First-principles data

- HfO<sub>2</sub> (polar orthorhombic, No. 29) doped with Sc and P on 6.25% and 6.25% of the cation sites respectively, cell and ions relaxed to zero stress, single Hf<sub>28</sub>Sc<sub>2</sub>P<sub>2</sub>O<sub>64</sub> SQS cell: hybrid DFT (HSE06) (remark: not checked against measurements) a lattice parameter 5.299 Å, unit-cell parameter b 5.016 Å, lattice constant c 5.061 Å
- rock salt GaN with Mg on 12.5% of the cation sites and W on 4.17% of the cation sites, stress-free, one quasi-random Ga40Mg6W2N48 cell: DFT (LDA) (remark: not checked against measurements) a lattice parameter 4.210 Å
- zinc blende ZnO with Hf on 2.08% of the cation sites and compensating vacancies on 2.08% of the cation sites, stress-free, one quasi-random Zn46HfO48 cell: DFT (LDA) (remark: not checked against measurements) a lattice parameter 4.500 Å
- layered hexagonal (held flat) GaN with Be on 8.33% of the cation sites and Ge on 8.33% of the cation sites, stress-free, one quasi-random Ga40Be4Ge4N48 cell: r2SCAN+rVV10 (remark: not checked against measurements) a lattice parameter 3.250 Å, lattice constant c 4.750 Å
- halite-type AlN with iron replacing 4.17% of the host cations, cell and ions relaxed to zero stress, single Al<sub>46</sub>Fe<sub>2</sub>N<sub>48</sub> SQS cell: DFT-PBEsol (remark: not checked against measurements) a lattice parameter 4.055 Å
- polar o-ZrO<sub>2</sub> co-doped with cation-site Al (3.12%) and anion-site Cl (1.56%), cell and ions relaxed to zero stress, single Zr<sub>31</sub>AlO<sub>63</sub>Cl SQS cell: hybrid DFT (HSE06) (remark: not checked against measurements) a lattice parameter 5.299 Å, unit-cell parameter b 5.058 Å, lattice constant c 5.091 Å
- layered hexagonal (held flat) AlN with Mg on 8.33% of the cation sites and Sn on 8.33% of the cation sites, stress-free, one quasi-random Al40Mg4Sn4N48 cell: DFT (r2SCAN) (remark: not checked against measurements) a lattice parameter 3.343 Å, lattice constant c 4.252 Å
- planar-constrained hexagonal h-GaN with 25% of the cations replaced by Nd, cell and ions relaxed to zero stress, single Ga<sub>36</sub>Nd<sub>12</sub>N<sub>48</sub> SQS cell: DFT-PBEsol (remark: not checked against measurements) a lattice parameter 3.506 Å, lattice constant c 4.954 Å
- wurtzite ZnO alloyed with Na and Y at 16.7% and 16.7% of the cation sites, respectively, cell and ions relaxed to zero stress, single Zn<sub>32</sub>Na<sub>8</sub>Y<sub>8</sub>O<sub>48</sub> SQS cell: DFT (LDA) (remark: not checked against measurements) a lattice parameter 3.346 Å, lattice constant c 5.101 Å
- sodium and indium co-doped ZnO, rocksalt phase, at 4.17% and 4.17% of the cation sites, respectively, cell and ions relaxed to zero stress, single Zn<sub>44</sub>Na<sub>2</sub>In<sub>2</sub>O<sub>48</sub> SQS cell: DFT (r2SCAN) (remark: not checked against measurements) a lattice parameter 4.294 Å
- magnesium and vanadium co-doped AlN, rocksalt phase, at 8.33% and 4.17% of the cation sites, respectively, cell and ions relaxed to zero stress, single Al<sub>42</sub>Mg<sub>4</sub>V<sub>2</sub>N<sub>48</sub> SQS cell: DFT (LDA) (remark: not checked against measurements) a lattice parameter 4.038 Å
- magnesium and tin co-doped GaN, rocksalt phase, at 12.5% and 12.5% of the cation sites, respectively, cell and ions relaxed to zero stress, single Ga<sub>36</sub>Mg<sub>6</sub>Sn<sub>6</sub>N<sub>48</sub> SQS cell: DFT (LDA) (remark: not checked against measurements) a lattice parameter 4.251 Å
- Ba-doped rock-salt CaO (1 Ba replacing Ca in 16 formula units), pseudocubic axes with a ≤ b ≤ c, stress-free Im-3m structure: DFT (LDA) (remark: not checked against measurements) unit cell parameter a 4.762 Å, b lattice parameter 4.762 Å, lattice parameter c 4.762 Å, formula unit volume V<sub>fu</sub> 27.00 Å^3
- ZB ZnO containing 4.17% sodium and 4.17% yttrium (cation basis), cell and ions relaxed to zero stress, single Zn<sub>44</sub>Na<sub>2</sub>Y<sub>2</sub>O<sub>48</sub> SQS cell: DFT (LDA) (remark: not checked against measurements) a lattice parameter 4.532 Å
- Al<sub>0.75</sub>Sc<sub>0.25</sub>N:Ca,O (rock salt, Ca cation fraction 2.08%, O anion fraction 2.08%), cell and ions relaxed to zero stress, single Al<sub>35</sub>Sc<sub>12</sub>CaN<sub>47</sub>O SQS cell: DFT-PBEsol (remark: not checked against measurements) a lattice parameter 4.189 Å
- ZB AlN containing 16.7% gallium and 16.7% lutetium (cation basis), cell and ions relaxed to zero stress, single Al<sub>32</sub>Ga<sub>8</sub>Lu<sub>8</sub>N<sub>48</sub> SQS cell: DFT (r2SCAN) (remark: not checked against measurements) a lattice parameter 4.513 Å
- layered hexagonal ZnO, held flat, with Ga substituted on 8.33% of cation sites and 4.17% of cation sites left vacant for charge compensation, cell and ions relaxed to zero stress, single Zn<sub>42</sub>Ga<sub>4</sub>O<sub>48</sub> SQS cell: DFT (LDA) a lattice parameter 3.369 Å, lattice constant c 4.397 Å
- wurtzite AlN alloyed with Ga and Gd at 4.17% and 4.17% of the cation sites, respectively, cell and ions relaxed to zero stress, single Al<sub>44</sub>Ga<sub>2</sub>Gd<sub>2</sub>N<sub>48</sub> SQS cell: DFT (LDA) (remark: not checked against measurements) a lattice parameter 3.121 Å, lattice constant c 4.987 Å
- CaNiIn<sub>4</sub> in Cmcm: RPBE unit-cell parameter a 4.5092 Å, b-axis lattice constant 17.0553 Å, lattice parameter c 7.5333 Å; vs experiment: a = 4.401, b = 16.549, c = 7.294 Å (diffraction, on the paper's own axes)
- lithium and titanium co-doped GaN, rocksalt phase, at 4.17% and 8.33% of the cation sites, respectively, cell and ions relaxed to zero stress, single Ga<sub>42</sub>Ti<sub>4</sub>Li<sub>2</sub>N<sub>48</sub> SQS cell: DFT (r2SCAN) (remark: not checked against measurements) a lattice parameter 4.226 Å
- ZB AlN containing 12.5% lithium and 12.5% phosphorus (cation basis), cell and ions relaxed to zero stress, single Al<sub>36</sub>Li<sub>6</sub>P<sub>6</sub>N<sub>48</sub> SQS cell: DFT-PBEsol (remark: not checked against measurements) a lattice parameter 4.349 Å
- HfO<sub>2</sub> (polar orthorhombic, No. 29) doped with Ca and Ta on 6.25% and 12.5% of the cation sites respectively, cell and ions relaxed to zero stress, single Hf<sub>26</sub>Ta<sub>4</sub>Ca<sub>2</sub>O<sub>64</sub> SQS cell: r2SCAN+rVV10 (remark: not checked against measurements) a lattice parameter 5.237 Å, unit-cell parameter b 5.015 Å, lattice constant c 5.052 Å
- perovskite cell of 8 BaTiO<sub>3</sub> units with co-substitution of 4 Ba by La and 4 Ti by Sc, Cc (No. 9), one stress-free SQS cell, pseudocubic setting with a ≤ b ≤ c: DFT (LDA) (remark: not checked against measurements) unit cell parameter a 3.961 Å, b lattice parameter 3.961 Å, lattice parameter c 3.988 Å, formula unit volume V<sub>fu</sub> 62.57 Å^3, average bond angle at anions shared by neighboring octahedra 162.5 °, maximum deviation of the cell angles from 90° 0.4 °
- rutile TiO2 with 1 P for Ti and 1 N for O in 16 formula units, lowest arrangement found, stress-free, space group Cm, the ideal rutile cell's axes a ≤ b: DFT (LDA) (remark: not checked against measurements; the rutile cell is partly reconstructed; the rutile cell can't hold a distortion that may lower it) unit cell parameter a 4.563 Å, b lattice parameter 4.615 Å, lattice parameter c 2.921 Å, formula unit volume V<sub>fu</sub> 30.76 Å^3
- layered hexagonal AlN alloyed with Mg and Zr (8.33% and 8.33% of the cation sublattice, respectively), flat layers imposed, ε<sub>xx</sub> = ε<sub>yy</sub> = -1% referred to the wurtzite phase's (0001) plane, one SQS realization, Al<sub>40</sub>Mg<sub>4</sub>Zr<sub>4</sub>N<sub>48</sub>: DFT (LDA) (remark: not checked against measurements) a lattice parameter 3.126 Å, lattice constant c 4.484 Å
- wurtzite ZnO with 8.33% Be on the cation sublattice, (0001) film, +3% biaxial strain, one Zn<sub>44</sub>Be<sub>4</sub>O<sub>48</sub> SQS: DFT (r2SCAN) (remark: not checked against measurements) a lattice parameter 3.284 Å, lattice constant c 4.979 Å
- zb GaN with 2.08% anion substitution by As, unstrained Ga<sub>48</sub>N<sub>47</sub>As supercell: DFT-PBEsol (remark: not checked against measurements) a lattice parameter 4.521 Å
- Hf<sub>0.5</sub>Zr<sub>0.5</sub>O<sub>2</sub> in the polar orthorhombic Pca2_1 structure with Sr replacing 3.12% of the cations and O vacancies on 1.56% (compensating) and 3.12% (uncompensated) of the O sites, cell and ions relaxed to zero stress, single Zr<sub>16</sub>Hf<sub>15</sub>SrO<sub>61</sub> SQS cell: DFT-PBEsol (remark: not checked against measurements) a lattice parameter 5.229 Å, unit-cell parameter b 5.044 Å, lattice constant c 5.077 Å
- layered hexagonal (held flat) Al0.67Sc0.33N with Mg on 4.17% of the cation sites and Si on 4.17% of the cation sites, stress-free, one quasi-random Al28Sc16Si2Mg2N48 cell: r2SCAN+rVV10 (remark: not checked against measurements) a lattice parameter 3.438 Å, lattice constant c 4.267 Å
- rock salt Al0.67Sc0.33N with Mg on 8.33% of the cation sites and Si on 8.33% of the cation sites, stress-free, one quasi-random Al24Sc16Si4Mg4N48 cell: DFT-PBEsol (remark: not checked against measurements) a lattice parameter 4.220 Å
- perovskite cell of 8 BaTiO<sub>3</sub> units with co-substitution of 6 Ba by Sr and 6 Ti by Hf, Cc (No. 9), one stress-free SQS cell, pseudocubic setting with a ≤ b ≤ c: DFT-PBEsol (remark: not checked against measurements) unit cell parameter a 4.048 Å, b lattice parameter 4.048 Å, lattice parameter c 4.066 Å, formula unit volume V<sub>fu</sub> 66.63 Å^3, maximum deviation of the cell angles from 90° 0.1 °
- layered hexagonal AlN, held flat, with Zr substituted on 6.25% of cation sites and 2.08% of cation sites left vacant for charge compensation, ε<sub>xx</sub> = ε<sub>yy</sub> = +3% referred to the wurtzite phase's (0001) plane, one SQS realization, Al<sub>44</sub>Zr<sub>3</sub>N<sub>48</sub>: DFT-PBEsol (remark: not checked against measurements) a lattice parameter 3.253 Å, lattice constant c 4.288 Å